ZrCu2Ba2Se5 (C2/m, No. 12); r2SCAN+rVV10; 11 component of the elastic stiffness tensor in Voigt notation 77.4 GPa; 12 component of the elastic stiffness tensor in Voigt notation 39.6 GPa; 13 component of the elastic stiffness tensor in Voigt notation 41.8 GPa; 22 component of the elastic stiffness tensor in Voigt notation 112 GPa; 23 component of the elastic stiffness tensor in Voigt notation 23.6 GPa; 33 component of the elastic stiffness tensor in Voigt notation 85.0 GPa
PaCr3Li2N6 (C2/m, No. 12); r²SCAN; magnetisation μ0M 0.10 T; electron spin polarisation at εF 70 %
Na4AuTl (Fmmm); r²SCAN; bare Drude plasma energy 3.87 eV; smallest eigenvalue of the unscreened plasma frequency tensor 3.02 eV; lowest plasmon energy 8.50 eV; quasi-static Q_LSPR (−ε1/ε2) at 633 nm 0.87; solar-weighted absorptance of an optically thick sample 31 %; daylight transmittance of a 10 nm film 37 %
PdRhBaSb2 (P4/nmm, No. 129); r²SCAN; N(EF) 0.63 per eV per atom
Bi2La3S (P-3m1, No. 164); r2SCAN+rVV10; optical absorption per unit volume of a small spherical particle in water between 400 and 700 nm 12 μm²/μm³; optical absorption per unit volume of a small spherical particle in water between 700 and 1350 nm 6.5 μm²/μm³
Sr2Si2Se5 (P21/c); r2SCAN+rVV10; effective mass of electrons 1.20 m₀
Rb2SeS3 (C2/c, No. 15); r2SCAN+rVV10; electron effective mass along a direction 3° from [101] 0.37 m₀; electron effective mass along the b axis 4.6 m₀; effective mass of electrons in the [10−1] direction 24 m₀
Zn2Ni5Ce2 (R-3m, No. 166); r²SCAN; cell volume per atom 14.9 Å³/atom [expt.: volume = 14.42 Å³/atom (293 K, diffraction)]
gadolinium disilicate (C2/m, No. 12); r²SCAN; largest sphere-integrated spin magnetic moment 6.86 μB
ZnIr2Mo (P4/mmm, No. 123); r²SCAN; optical absorption per unit volume of a small spherical particle in water between 400 and 700 nm 10 μm²/μm³; optical absorption per unit volume of a small spherical particle in water between 700 and 1350 nm 4.3 μm²/μm³
NiPt2 (P21/c); r²SCAN; partial DOS of Ni 3d states at EF per eV and Ni atom 0.97; partial DOS of Pt 5d states at EF per eV and Pt atom 0.67
BeNaBO3 (P-1, No. 2); r2SCAN shifted to the HSE06 gap; n(0) 1.55; ε∞ 2.41; index of refraction at 589 nm 1.56; static electronic birefringence 0.056; double refraction for 589 nm light 0.058; Abbe number (νd) 81
Ni4CaAsP2 (P4/mmm, No. 123); r²SCAN; N(EF) 0.57 per eV per atom
TaCo2B2 (I4/mmm); r²SCAN; EFG Vzz (Ta) -20.9 ×10²¹ V/m²; ηQ(Ta) 0.00; Ta quadrupolar coupling constant CQ (absolute value) 1600 MHz; highest nuclear quadrupole resonance frequency of tantalum 343 MHz; EFG Vzz (Co) 2.49 ×10²¹ V/m²; ηQ(Co) 0.00
PuTa2O7 (C2/m); r2SCAN+U; formation energy relative to the convex hull 0.0 meV per atom; crystal density 9.86 g/cm³
Sc5RuZn4 (P4/mmm); r²SCAN; 11 component of the elastic stiffness tensor in Voigt notation 156 GPa; 12 component of the elastic stiffness tensor in Voigt notation 61.3 GPa; 13 component of the elastic stiffness tensor in Voigt notation 68.3 GPa; 33 component of the elastic stiffness tensor in Voigt notation 128 GPa; 44 component of the elastic stiffness tensor in Voigt notation 69.2 GPa; 66 component of the elastic stiffness tensor in Voigt notation 67.9 GPa
AcSrON (P4/mmm, No. 123); HSE06; calculated direct gap Eg^dir 1.13 eV; calculated band gap with SOC 0.56 eV; calculated direct band gap with SOC 0.70 eV
SnMnTl2Se4 (I-42m, No. 121); r2SCAN+rVV10; Curie–Weiss temperature -85 K
In3AgCa4 (P4/mmm, No. 123); r²SCAN; cell volume per atom 27.5 Å³/atom
Ga2IrBa2 (R-3m, No. 166); r2SCAN+rVV10; net magnetic moment μ 0.00 μ_B/atom
KHgRuBr6 (P312); r2SCAN+rVV10; magnitude of the spin contribution to the ruthenium magnetic moment in the presence of SOC 0.73 μB
IrIn6Cl10 (P-1, No. 2); r2SCAN+rVV10; partial DOS of In 5s states at EF per eV and In atom 0.15; partial DOS of In 5p states at EF per eV and In atom 0.094; partial DOS of Ir 5d states at EF per eV and Ir atom 0.019; partial DOS of Cl 3p states at EF per eV and Cl atom 0.088
CoNa6Br6Cl2 (R-3m, No. 166); HSE06; calculated direct gap Eg^dir 3.96 eV
CuCs2Br7 (I4/mmm, No. 139); r2SCAN+rVV10; Cu quadrupolar coupling constant CQ (absolute value) 45.2 MHz; highest nuclear quadrupole resonance frequency of copper 22.6 MHz